{"formula": "NaYF4 (sodium yttrium fluoride)", "sg": "R-3m, no. 166", "xc": "DFT-PBE", "cell volume per atom [Å3/atom]": 14.5}
{"formula": "GeSiO4", "sg": "C2221", "xc": "DFT-PBEsol", "theoretical band gap Eg [eV]": 4.35}
{"formula": "O6Sr2TiZr", "sg": "P4/mmm, no. 123", "xc": "PBE0", "theoretical band gap Eg [eV]": 3.99}
{"formula": "Cu15Al4", "sg": "P4/mmm", "xc": "DFT (LDA)", "density of states within about 0.4 eV of the Fermi energy [states/eV per atom]": 0.303}
{"formula": "ordered InSb0.75As0.25", "sg": "P3m1, no. 156", "xc": "DFT-PBE", "density of states within about 0.2 eV of the Fermi energy [states/eV per atom]": 0.045}
{"formula": "Ni3Rb2S4", "sg": "Fmmm, no. 69", "case": "-0.75% strain applied along the [010] axis", "xc": "DFT-PBEsol", "remark": "doubtful", "reciprocal of the direction-averaged inverse hole effective mass [m0]": 1.998}
{"formula": "SOD-magnesium oxide", "measured": "MgO (Fm-3m): band gap = 7.8 eV (direct)", "xc": "GLLB-SC", "theoretical band gap Eg [eV]": 6.39}
{"formula": "MgCd2SnO4", "sg": "Amm2", "case": "-2% uniaxial strain along [010]", "xc": "PBE+D3(BJ)", "theoretical band gap Eg [eV]": 0.56}
{"formula": "Ga7BP8", "sg": "Pm", "xc": "DFT-PBEsol", "cell volume per atom [Å3/atom]": 18.8}
{"formula": "GaAlO3", "sg": "R3", "case": "+2.25% biaxial strain in the (0001) plane", "measured": "GaAlO3 (alloy, R-3c): band gap = 6.45 eV (film, XPS energy-loss onset)", "xc": "HSE06@PBE", "theoretical minimum direct band gap [eV]": 4.776}
{"formula": "MoReSSe3", "sg": "P3m1", "xc": "PBE+D3(BJ)", "density of states within about 0.2 eV of the Fermi energy [states/eV per atom]": 0.576, "spin polarization near EF [%]": 5.80, "maximum site-projected spin moment [μB]": 0.151}
{"formula": "ordered Mg0.5Cd0.5S", "sg": "R3m, no. 160", "case": "-1.5% isotropic strain within the (10-10) plane", "xc": "DFT-PBE", "cell volume per atom [Å3/atom]": 24.5}
{"formula": "B4N3P", "sg": "Imm2", "xc": "PBE+D4", "remark": "doubtful", "reciprocal of the direction-averaged inverse hole effective mass [m0]": 0.450}
{"formula": "t-hafnium oxide", "measured": "HfO2 (PbCl2 type, Pnma): bulk modulus = 340 GPa", "xc": "DFT-PBE", "bulk modulus B0 [GPa]": 177}
{"formula": "spinel zinc silicate", "measured": "Zn2SiO4 (R-3): volume = 12.52 Å³/atom (diffraction)", "xc": "DFT-PBEsol", "cell volume per atom [Å3/atom]": 9.7}
{"formula": "InLa3", "sg": "P6_3/mmc, no. 194", "xc": "vdW-DF", "density of states within about 0.2 eV of the Fermi energy [states/eV per atom]": 1.586}
{"formula": "GaInNSb", "sg": "R3m, no. 160", "case": "+2.4% isotropic strain within the (10-10) plane", "xc": "PBE+D3(BJ)", "density of states within about 0.2 eV of the Fermi energy [states/eV per atom]": 0.259}
{"formula": "C6Si5Sn", "sg": "P3m1, no. 156", "xc": "PET-OMat-S (machine-learned potential)", "Voigt–Reuss–Hill shear modulus [GPa]": 157.5, "Young's modulus (Voigt–Reuss–Hill average) [GPa]": 367.4, "C11 [GPa]": 399.4, "C12 [GPa]": 86.05, "C13 [GPa]": 50.25, "C33 [GPa]": 481.1}
{"formula": "Ga2Sn2Te5", "sg": "P-3m1, no. 164", "case": "keeping the Ge2Ga2Te5 lattice", "xc": "rVV10", "remark": "doubtful", "DOS(EF) [states/eV per atom]": 0.484}
{"formula": "Al2NbTi", "sg": "Pmmm, no. 47", "xc": "DFT-PBE", "cell volume per atom [Å3/atom]": 16.5}
{"formula": "C14 Laves phase Fe2Nb", "xc": "TPSS", "net magnetic moment μ [μB per atom]": 0.84}
{"formula": "3R-gallium selenide", "measured": "GaSe (P63/mmc): volume = 24.24 Å³/atom (diffraction)", "xc": "DFT (LDA)", "cell volume per atom [Å3/atom]": 23.7}
{"formula": "MgO6Si2Zn", "sg": "C2/c, no. 15", "xc": "DFT-r2SCAN", "conduction-band effective mass [m0]": 0.47}
{"formula": "BaIP", "sg": "Cc, no. 9", "case": "+1.2% isotropic strain within the (100) plane", "xc": "SevenNet-l3i5 (machine-learned potential)", "strain energy [meV per atom]": 0.801, "mean in-plane stress σ∥ (positive = tensile) [GPa]": 0.273}
{"formula": "Cu2GaInO4", "sg": "P-3m1, no. 164", "xc": "DFT-PBEsol", "conduction-band effective mass [m0]": 0.46}
{"formula": "Mg7PbSe6Te2", "sg": "Amm2, no. 38", "case": "-2.4% strain applied along the [001] axis", "xc": "DFT-PBEsol", "unit-cell edge length a [Å]": 4.373, "unit-cell parameter b [Å]": 17.65, "unit-cell parameter c [Å]": 12.08, "ρ_calc [g/cm^3]": 3.943, "average distance from each atom to its closest neighbor [Å]": 2.614, "shortest Se–neighbor distance in the first coordination shell [Å]": 2.549}
{"formula": "alpha-bismuth trifluoride", "xc": "GW (G0W0@PBE)", "theoretical minimum direct band gap [eV]": 5.878}
{"formula": "LuO7Si2Y", "sg": "C2/c, no. 15", "xc": "WC", "remark": "doubtful: it includes the strain energy of another functional's geometry", "ΔE vs. C2 order [meV per atom]": 1.504}
{"formula": "ReSTe", "sg": "P63mc", "xc": "r²SCAN+D3(BJ)-ATM+SOC", "softest optical mode frequency at q = 0 (negative if unstable) [1/cm]": 20.28}
{"formula": "Fe4O3S3", "sg": "R32, no. 155", "case": "pressurized to 5 GPa", "xc": "DFT-PBE", "remark": "not the ground state", "cell volume per atom [Å3/atom]": 11.1}
{"formula": "SrAg2BiP", "sg": "I4mm", "xc": "DFT-PBEsol", "density of states within about 0.2 eV of the Fermi energy [states/eV per atom]": 0.431}
{"formula": "Ta7W", "sg": "Im-3m, no. 229", "case": "+3% isotropic strain within the (001) plane", "xc": "MACE-MPA-0 (machine-learned potential)", "strain energy [meV per atom]": 20.66, "mean in-plane stress σ∥ (positive = tensile) [GPa]": 5.588}